First-principles data

La-Zn-Ga-In compound La3Zn8GaIn3 [P-1, no. 2], middle pair by SOGGA (remark: doubtful: it includes the strain energy of another functional's geometry) -> binding energy E_b of the defect pair (negative for attraction) 0.033 eV
Ta-Cu-Al compound TaCu2Al [P4/mmm, no. 123], (1 1 0) surface plane, 8.1 Å film by PBEsol -> vacuum work function 4.45 eV
NbPd6Zn [P4/mmm], neutral Zn vacancy, 32-atom cell by MS1 -> DOS within ~0.4 eV of E_F 0.629 states/eV per atom
Ge3NZr5 [P63/mcm, no. 193] by PBEsol -> bulk modulus B_0 155 GPa
zinc-blende GaSb [F-43m] by r2SCAN -> lattice parameter a 6.136 Å; vs experiment: a = 6.096 Å (zincblende, 300 K)
hexagonal WC [P-6m2], Cd substituting for W, 1 in 18 by PBEsol -> substitution energy 6.06 eV
Li2UN2 [P-3m1], (11-20) surface, 8.6 Å film by LDA -> magnetic moment per atom 0.32 μ_B/atom
Ni3Cu [C2/m], Cd substituting for Cu, 1 in 9 by r2SCAN (remark: doubtful) -> net spin magnetization integrated over the cell 17.86 μB
Ti2FePtSb2 (titanium iron platinum antimonide) [I-42d, no. 122] by MACE-MPA-0 (machine-learned potential) -> bulk modulus B_0 160 GPa
CaAl2Se4 (calcium aluminum selenide) [I422, no. 97], (1 0 0) surface plane, 3.7 Å film by WC -> E_vac − E_CBM 3.09 eV
Mg-Ga-Al compound Mg2Ga9Al [P4/mmm, no. 123], neutral Mg-site vacancy (VMg), 24-atom cell by vdW-DF2 -> DOS within ~0.4 eV of E_F 0.386 states/eV per atom
Zr-Mo-Pd-Rh compound Zr9Mo3PdRh5 [P-31m, no. 162], middle pair by HSE03 -> DOS within ~0.4 eV of E_F 0.472 states/eV per atom
Mn-Co-Ni compound Mn4CoNi15 [P4/mmm, no. 123] by PBEsol -> DOS within ~0.4 eV of E_F 1.132 states/eV per atom, DOS spin polarization near E_F -9.43 %, maximum local spin moment 3.153 μB
soluble anhydrite (calcium sulfate) [P6422, no. 181], Mg at the Ca position (MgCa), 1 in 6 by MACE-MPA-0 (machine-learned potential) -> substitution energy 2.34 eV
TaNbN2 (tantalum niobium nitride) [P3m1, no. 156], O at the N position (ON) (site 3 of 8), 12.5% O by r2SCAN -> lattice parameter a 2.958 Å, unit-cell edge length c 22.64 Å, mean dopant–neighbour distance over the 6 closest atoms 2.292 Å, volume change per atom 0.938 %
Ni-Cu-Al compound Ni3Cu2Al [P-3m1, no. 164], (0001) surface plane, 18.5 Å film by r2SCAN+rVV10 -> surface energy per unit area 2.42 J m⁻²